DFT results

B2 ScAg
functional: BEEF-vdW
cell volume per atom: 21 A^3/atom
lab value: volume 19.86 Å³/atom (diffraction)

BiTeCl (P63mc)
functional: r2SCAN0
theoretical energy band gap: 2.7 eV
lab value: band gap 0.7 eV (polar hexagonal layered, optical spectroscopy)

full-Heusler Ru2TiGe
functional: GGA-PBE
cell volume per atom: 14 A^3/atom

Fe2BP3O12 (P63/m)
functional: RPBE
a-axis lattice constant: 8.255 Å
c-axis lattice parameter: 7.635 Å
lab value: a = 8.035, c = 7.416 Å (hexagonal, single crystal)

cubic calcium difluoride
functional: HSE06+D3
zone-center TO phonon frequency: 264 cm^-1
lab value: zone-centre TO phonon 262 cm⁻¹

Cu3SbSe3 (Pnma), on the r2SCAN structure
functional: DD-RSH-CAM with spin-orbit coupling
theoretical minimum vertical gap between the valence and conduction bands: 1.74 eV

SbSeI (Pnma)
functional: GGA-PBEsol
top Γ-point phonon frequency ν_max with the long-range dipole-dipole (LO-TO) correction: 211 cm^-1

delafossite palladium cobalt oxide (R-3m)
functional: r2SCAN+D4
enthalpy of formation: -1.1 eV atom⁻¹

spinel zinc thiochromite (Fd-3m)
functional: MS2
a-axis lattice constant: 9.982 Å
lab value: a = 9.9 Å (spinel)

B19 TiPt
functional: HSE06+D3
remark: in its own antiferromagnetic order
total magnetic moment per atom: 0.0 Bohr magnetons per atom

bcc caesium
functional: BEEF-vdW
total magnetic moment per atom: 0.0 Bohr magnetons per atom

HfAu (P4/nmm)
functional: vdW-DF2
a-axis lattice constant: 3.597 Å
c-axis lattice parameter: 6.556 Å
lab value: a = 3.46 Å (TiCu type (B11))

CsYZnSe3 (Cmcm)
functional: r2SCAN+D4
cell volume per atom: 30 A^3/atom
lab value: volume 29.82 Å³/atom (153 K, diffraction)

rutile MnF2 (P42/mnm), on the r2SCAN+U structure
functional: r2SCANh
theoretical energy band gap: 4.2 eV
lab value: band gap 9.0 eV (rutile)

perovskite potassium trifluoronickelate (Pm-3m)
functional: HSE06+D3
spin moment at the Ni site: 1.74 μB
lab value: ordered moment 2.2 μB (cubic, for Ni, 4.2 K)

L12 ThRh3
functional: BLYP
total magnetic moment per atom: 0.0 Bohr magnetons per atom

K2Ce(PO4)2 (I41/amd)
functional: BEEF-vdW
cell volume per atom: 17 A^3/atom
lab value: volume 15.86 Å³/atom (diffraction)

Cs2Ag2TiS4 (P42/mcm)
functional: PBE+D3
a-axis lattice constant: 5.978 Å
c-axis lattice parameter: 13.628 Å
lab value: a = 6.024, c = 13.566 Å (153 K, diffraction)

α-strontium metasilicate (C2/c)
functional: PBE+D3
a-axis lattice constant: 12.340 Å
unit cell dimension b: 7.149 Å
c-axis lattice parameter: 10.925 Å
unit-cell angle β: 111.54 deg
lab value: a = 12.305, b = 7.129, c = 10.861 Å (single crystal, single-crystal diffraction, on the paper's own axes)

body-centered cubic molybdenum
functional: MS2
longitudinal elastic wave velocity: 6.65 km s⁻¹
transverse sound velocity: 3.58 km s⁻¹
θ_D: 475 K
lab value: longitudinal speed of sound 6.29 km/s (293 K), transverse speed of sound 3.505 km/s (293 K), Debye temperature 380 K (bcc, mean value)

GdAgGe (P-62m)
functional: vdW-DF-cx
a-axis lattice constant: 7.115 Å
c-axis lattice parameter: 4.209 Å
lab value: a = 7.154, c = 4.237 Å (single crystal, single-crystal X-ray diffraction)

CsCuZrS3 (Cmcm)
functional: HSEsol
theoretical energy band gap: 1.5 eV
lab value: band gap 1.42 eV (diffuse reflectance)

CuAu-I-type platinum manganese
functional: revPBE+D3
remark: in its own antiferromagnetic order
total magnetic moment per atom: 0.0 Bohr magnetons per atom

Hg3AsS4Br (P63mc)
functional: MS2
a-axis lattice constant: 7.448 Å
c-axis lattice parameter: 9.733 Å
lab value: a = 7.43, c = 9.364 Å (hexagonal)

zinc cobaltite (ZnCo2O4) (Fd-3m)
functional: HSE06 hybrid DFT
theoretical energy band gap: 4.0 eV
lab value: ZnCo2O4 (Fd-3m): optical gap 2.26 eV (film, optical transmission)

BiSbTeSe2 (R3m)
functional: r2SCAN+D4
theoretical energy band gap: 0.6 eV
lab value: BiSbTeSe2 (tetradymite solid solution, R-3m): band gap 0.3 eV (77 K, scanning tunneling spectroscopy)

Li2In2SiS6 (Cc), on the r2SCAN structure
functional: an optimally tuned hybrid with spin-orbit coupling
theoretical energy band gap: 4.0 eV
lab value: band gap 3.61 eV

Na2Mg(CO3)2 (R-3), on the r2SCAN structure
functional: AFQMC, under hydrostatic pressure
remark: in a supercell of 11 atoms, carried to the infinite crystal by the RPA
bulk modulus: 70 GPa
lab value: bulk modulus 68.6 GPa (single crystal, synchrotron single-crystal XRD in a diamond-anvil cell)

bismuth orthotantalate (BiTaO4) (Pnna)
functional: B3LYP
remark: of the electrons alone, at long wavelengths
refractive index: 2.21
birefringence: 0.0440

rhombohedral samarium metal
functional: AM05
remark: 4f moments left out
total magnetic moment per atom: 0.0 Bohr magnetons per atom

scheelite-type potassium metaperiodate
functional: RPBE
cell volume per atom: 21 A^3/atom
lab value: volume 17.49 Å³/atom (diffraction)

CsYCdSe3 (Cmcm)
functional: vdW-DF-cx
enthalpy of formation: -1.4 eV atom⁻¹